First-principles data

Crystal & Symmetry & System & Theory & Remark & Result & lab value \\
\hline
MnCoPd$_2$Ni$_2$ & No. 10 & -0.75% [010] uniaxial strain & r²SCAN & - & calculated VBM–CBM gap 0.00 eV & - \\
Ta$_3$Pt$_4$ & No. 139 & - & GGA-PBEsol & - & mean atomic volume 16.2 Å³/atom & - \\
Al2Zr2TeSe & P4mm & - & revTPSS & - & mean atomic volume 21.5 Å³/atom & - \\
CaCu$_2$O$_3$ & No. 59 & - & GGA-PBEsol & - & mean atomic volume 12.1 Å³/atom & - \\
CsCaBiBr6 & P-31c & - & HSE & - & unit-cell edge length a 7.533 Å; c lattice constant 16.12 Å; volumetric mass density 3.612 g/cc; ⟨d$_{NN}$⟩ 2.967 Å & - \\
Nb$_2$Co$_3$Cu & No. 166 & - & r²SCAN & - & unit-cell edge length a 4.794 Å; c lattice constant 11.46 Å; volumetric mass density 9.311 g/cc; ⟨d$_{NN}$⟩ 2.488 Å & - \\
BaIrIn$_2$ & No. 63 & at p = 3 GPa & GGA-PBEsol & - & mean atomic volume 23.7 Å³/atom & BaIrIn2 (Cmcm) at ambient pressure: volume = 25.71 Å³/atom (diffraction) \\
NaUN$_4$ & No. 166 & - & GGA-PBEsol & - & volumetric mass density 6.788 g/cc; ⟨d$_{NN}$⟩ 2.093 Å; unit-cell edge length a 3.863 Å; mean first-shell distance ⟨R⟩ for the N site 2.178 Å & - \\
HfNb5AlN7 & I4mm & - & r²SCAN & - & mean atomic volume 10.6 Å³/atom & - \\
TlPbBr$_3$ & No. 140 & - & HSE & - & formation energy -1.00 eV atom⁻¹ & - \\
FeCoIn & No. 107 & - & PBEsol+SOC & - & calculated VBM–CBM gap 0.00 eV & - \\
stannite-type copper zinc silicon sulfide & - & biaxially strained by +0.8% in the (110) plane & r²SCAN & - & relative change in the (110) interplanar spacing -0.621 % & - \\
Pt$_5$O$_8$ & No. 216 & - & r²SCAN & - & formation energy -0.26 eV atom⁻¹ & - \\
Sr$_2$STe & No. 129 & - & r²SCAN & - & mean atomic volume 36.8 Å³/atom & - \\
BaPtBiO6 & P-31m & - & r²SCAN & - & volumetric mass density 7.188 g/cc; ⟨d$_{NN}$⟩ 2.121 Å; unit-cell edge length a 5.454 Å; c lattice constant 11.43 Å & - \\
C10H4Cl4N2O2 & C2/c & at 4.5 GPa & r2SCAN+D3(BJ) & without LO-TO splitting & highest phonon wavenumber at q = 0 (without LO–TO splitting) 3232 cm-1 & - \\
Ti$_7$Mo$_6$ & No. 166 & biaxially strained by -0.75% in the (0001) plane & OFR2 & - & near-Fermi-level density of states (DOS, window half-width ≈ 0.4 eV) 1.069 states/eV per atom & - \\
YInGaN$_3$ & No. 44 & - & PET-OMat-S (machine-learned potential) & - & mean atomic volume 12.6 Å³/atom & - \\
HfNi$_6$Al & No. 38 & - & r²SCAN & - & formation energy -0.44 eV atom⁻¹ & - \\
B2 strontium oxide & - & - & TASK & - & calculated VBM–CBM gap 4.32 eV & SrO (Fm-3m): band gap = 5.8 eV \\
SrGeS$_3$ & No. 221 & - & SCAN & doubtful: it includes the strain energy of another functional's geometry & formation energy -0.93 eV atom⁻¹ & - \\
Mo$_2$Ag$_2$CoAl$_3$ & No. 99 & - & SCAN & - & net magnetization 0.30 μ_B/atom & - \\
Mn4SiC2As & P-6m2 & - & GGA-PBEsol & not the ground state; without LO-TO splitting & highest phonon wavenumber at q = 0 (without LO–TO splitting) 627 cm-1 & - \\
lead selenide & No. 63 & fixed PbS cell & r2SCAN+rVV10 & - & electron band mass 0.18 m_e & unstrained PbSe (Fm-3m): electron mass = 0.07 m_e (300 K) \\
Ca$_8$Mg$_6$AlCd & No. 65 & - & SevenNet-l3i5 (machine-learned potential) & - & mean atomic volume 29.9 Å³/atom & - \\
Sc$_5$Ni & No. 12 & at p = 8 GPa & SCAN & - & calculated VBM–CBM gap 0.00 eV & - \\
GeBi$_6$Te$_{10}$ & No. 166 & biaxially strained by -3.6% in the (0001) plane & PET-MAD-S 1.6+D3(BJ) (machine-learned potential) & - & mean atomic volume 32.7 Å³/atom & - \\
ZnSe & P63/mmc & - & PET-MAD-S 1.6 (machine-learned potential) & - & mean atomic volume 19.0 Å³/atom & ZnSe (F-43m): volume = 22.55 Å³/atom (diffraction) \\
Ru$_2$NiGeSi$_2$ & No. 123 & - & GGA-PBEsol & - & mean atomic volume 12.3 Å³/atom & - \\
FePd$_5$Sb & No. 123 & - & HSEsol & - & net magnetization 0.00 μ_B/atom & - \\
chalcopyrite ZnGeAs2 & I-42d & +3% biaxial strain in the (100) plane & SevenNet-0 (machine-learned potential) & - & elastic strain energy 7.181 meV per atom; average in-plane normal stress (+ tensile, − compressive) 1.643 GPa & - \\
C$_4$MnNSe$_5$ & No. 15 & - & HLE16 & - & directionally averaged hole effective mass (harmonic mean) 2.268 m_e & - \\